- tetragonal LiYZn6P5 [I4mm], under 1.5 GPa pressure: LDA calculated VBM–CBM gap 0.00 eV
- tetragonal Si (elemental silicon) [I4/mmm]: PBE calculated VBM–CBM gap 0.00 eV; vs measured: Si (adamantine, Fd-3m): band gap 1.12 eV (300 K)
- Hf3ZrO8 [Pmm2], at 2 GPa: PBEsol calculated VBM–CBM gap 4.36 eV
- 1T-HfS2 [P-3m1], +1% biaxial strain in the (0001) plane, other dimensions held: HSE06 calculated VBM–CBM gap 1.70 eV; vs measured: unstrained HfS2 (P-3m1): band gap 1.96 eV (indirect)
- trigonal dilithium hexafluorozirconate: GW (G0W0 from PBE) calculated VBM–CBM gap 10.95 eV
- Al3PAs2 [P3m1], -1.2% biaxial strain in the (0001) plane: GW (G0W0 from PBE) calculated VBM–CBM gap 1.86 eV
- orthorhombic ordered AlP0.8As0.2 [Imm2]: PBE calculated VBM–CBM gap 1.46 eV
- LuNbO4 [Cmmm]: mBJ calculated VBM–CBM gap 3.10 eV
- tetragonal ordered PbZr0.5Ti0.5O3 [P4/mmm], under 2.5 GPa pressure: HSE06 calculated VBM–CBM gap 3.32 eV
- orthorhombic ordered Sn0.5Ge0.5O2 [Pmmm]: PBE0@PBE calculated VBM–CBM gap 2.83 eV
- rhombohedral MgZrBi2 [R-3m], uniaxial [0001] strain of +0.5%: PBEsol calculated VBM–CBM gap 0.00 eV
- In4PAsSb2 [R3m], -1.5% biaxial strain in the (0001) plane: PBE calculated VBM–CBM gap 0.00 eV
- 15R-carborundum [R3m], uniaxial [0001] strain of +0.5%: GFN1-xTB (tight binding) calculated VBM–CBM gap 2.28 eV; vs measured: unstrained SiC (15R, R3m): band gap 3.05 eV (indirect, exciton gap)
- orthorhombic ordered Hf0.75Ti0.25O2 [Cmmm]: WC calculated VBM–CBM gap 1.68 eV
- tetragonal ordered CdSe0.25Te0.75 [P4/mmm]: PBEsol calculated VBM–CBM gap 0.00 eV
- tetragonal Ru4RhCoAl6 [P4mm], +2.25% equibiaxial strain in (001), other strain components zero: WC calculated VBM–CBM gap 0.00 eV
- 2H epsilon-gallium monoselenide: HSE06 calculated VBM–CBM gap 1.68 eV; vs measured: band gap 1.98 eV (modulated reflectance at room temperature)
- TiMoN2 [P63/mmc], -3% biaxial strain in the (0001) plane: PBEsol calculated VBM–CBM gap 0.00 eV
- monoclinic Pb3Zn2SeTe4 [C2/m]: mBJ calculated VBM–CBM gap 0.77 eV
- orthorhombic Cs2Se (dicesium selenide) [Pnma], relaxed from Pnma: HSE06@PBE calculated VBM–CBM gap 2.76 eV
- rhombohedral ordered LiTa0.5Nb0.5O3 [R3], uniaxial [0001] strain of +3%: HSE06@PBE calculated VBM–CBM gap 5.43 eV
- orthorhombic ordered Hf0.25Zr0.75Se2 [Amm2]: HSE06@PBE calculated VBM–CBM gap 1.27 eV
- LiHg2Al2 [P4/nmm]: PBEsol calculated VBM–CBM gap 0.00 eV
- tetragonal CsMnSb [P4/nmm]: HSE06 calculated VBM–CBM gap 1.47 eV
- monoclinic ordered Hf0.5Ti0.5SSe [C2]: GW (G0W0 from PBE) calculated VBM–CBM gap 2.60 eV
- rhombohedral ordered AlP0.5Sb0.5 [R3m]: HSE06@PBE calculated VBM–CBM gap 1.04 eV
- tetragonal SrSnO3 (strontium tin oxide) [P4/mbm]: HSE06@PBE calculated VBM–CBM gap 2.84 eV; vs measured: SrSnO3 (orthorhombic perovskite, Pnma): band gap 4.27 eV (indirect)
- tetragonal GeSb2Se4 [I-4m2]: HSE03 (remark: doubtful: the step to a band edge, which was taken from another method's bands, may not hold here) calculated VBM–CBM gap 0.00 eV
- SrAl2ZrO6 [Imm2], at 3 GPa: PBE0@PBE calculated VBM–CBM gap 6.19 eV
- tetragonal BaPb3Al2Ta2O12 [I4mm]: r²SCAN calculated VBM–CBM gap 2.05 eV
- wurtzite mercury(II) telluride [P6_3mc]: HSE06 calculated VBM–CBM gap 0.00 eV; vs measured: HgTe (phase not stated): band gap 0.0 eV (zero-gap material)
- monoclinic InGaS3 [C2/m]: PBE calculated VBM–CBM gap 0.60 eV; vs measured: InGaS3 (P61): band gap 2.73 eV (imaging spectroscopic ellipsometry)